Computed values

hafnium oxysulfide in No. 198, (001) surface plane, thickness t = 11.3 Å
functional: GGA-PBEsol
ionization energy: 5.09 eV

tellurium, slab cut parallel to the (100) plane, about 11 Å thick, with selenium in place of the outermost tellurium
functional: r2SCAN+D3(BJ)+SOC
remark: doubtful
density of states within about 0.2 eV of the Fermi level: 0.445 states/eV per atom

In₅Sb₄Bi in No. 160, (112̄0) surface plane, thickness t = 7.0 Å
functional: PBE+D3
remark: doubtful: it includes the strain energy of another functional's geometry
surface energy: 0.52 J/m2

Ba₂Si₃Ge in No. 44, (010) surface plane, thickness t = 7.1 Å
functional: GGA-PBE
density of states within about 0.2 eV of the Fermi level: 0.426 states/eV per atom

Li₂VAlO₄ in No. 59, neutral antisite lithium on the vanadium sublattice, 32-atom simulation cell, with respect to the elemental phases
functional: r2SCAN+rVV10
formation energy: -0.23 eV

Nb₂CN in No. 166, (112̄0) surface plane, thickness t = 9.5 Å
functional: GGA-PBEsol
density of states within about 0.2 eV of the Fermi level: 0.484 states/eV per atom

AuCuBi in No. 129, (100) surface plane, thickness t = 4.2 Å
functional: GGA-PBE
remark: doubtful: it includes the strain energy of another functional's geometry
surface energy: 0.60 J/m2

MoSSe in No. 8, iodine on the sulfur site (site 4 of 4), 1 out of 8
functional: LDA
computed widest gap near the Fermi level: 0.377 eV
computed gap between filled and empty levels: 0.000 eV
lab value: MoSSe (P3m1): optical gap = 1.78 eV (film, 1 layer, 0 K, photoluminescence of the neutral exciton)

ZrSnSiGeO₈ in No. 47
functional: SevenNet-0 (machine-learned potential)
remark: doubtful: the cell and its end members may not have kept one structure
energy of mixing from Sn2SiGeO8 and Zr2SiGeO8 in the Pmmm structure: -8.350 meV/atom

BaSr2Ti3O9 in P-3m1
functional: GGA-PBEsol
formation energy: -3.25 eV/atom

copper indium selenide in No. 156, (112̄0) surface plane, thickness t = 6.1 Å
functional: GGA-PBEsol
surface energy: 0.34 J/m2

Pb3STe2 in I4/mmm
functional: GGA-PBEsol
remark: without LO-TO splitting
highest zone-center phonon frequency: 174 cm-1

α-Ga2O3 in R-3c, In substituting for Ga, 1 in 16
functional: GGA-PBE
substitution energy: 0.99 eV

CdAg in P-6m2, (11-20) surface, 6.0 Å film
functional: PBE+D3
remark: doubtful: it includes the strain energy of another functional's geometry
surface energy: 1.16 J/m2

Sc₂GaAlO₆ in No. 146, neutral aluminum vacancy, supercell of 40 atoms
functional: HSE03
computed widest gap near the Fermi level: 3.964 eV
computed gap between filled and empty levels: 1.467 eV
net spin moment of the cell: 3 μB
largest spin moment on one atom: 0.582 μB

TiCrC₂ in No. 166
functional: GGA-PBEsol
formation energy: -0.44 eV/atom